Calculated properties

When antiperovskite AlSc<sub>3</sub>C is calculated with TM (remark: doubtful: the average over energy may be far from the value at the Fermi level itself, and can even change the other way), the density of states within about 0.4 eV of the Fermi level is 0.352 states/eV per atom.
We ran HISS on BiMnSbO<sub>6</sub> in No. 149 (remark: doubtful) and found that its calculated band gap is 2.48 eV.
We ran HSE06 on the magnesium zinc oxide MgZnO<sub>2</sub> in No. 115 (under 1.5 GPa) and found that its calculated band gap is 3.59 eV. As measured, MgZnO2 (alloy, P63mc) has a band gap of 4.5 eV (film).
We ran PET-OMAD-S (machine-learned potential) on Ga5Al2P3Sb4 in R3m (+1.5% biaxial strain in the (0001) plane) and found that its lowest optical phonon at the zone centre (negative if imaginary) is 27.90 cm⁻¹.
We ran r2SCAN on Ga<sub>2</sub>InPSb<sub>2</sub> in No. 8 and found that its volume is 27.9 Å³/atom.
We ran MACE-MPA-0+D3(BJ) (machine-learned potential) on H<sub>4</sub>GeNCl<sub>3</sub> in No. 146 (under 0.5 GPa) and found that its lowest optical phonon at the zone centre (negative if imaginary) is 51.57 cm⁻¹.
We ran SevenNet-l3i5+D3(BJ) (machine-learned potential) on Na2CdTiO4 in I-4 and found that its volume is 15.1 Å³/atom.
We ran HSE06 on beta-brass (CuZn) in No. 221 and found that its density of states within about 0.4 eV of the Fermi level is 0.235 states/eV per atom and its highest zone-centre vibration of the computed cell is 215.2 cm⁻¹.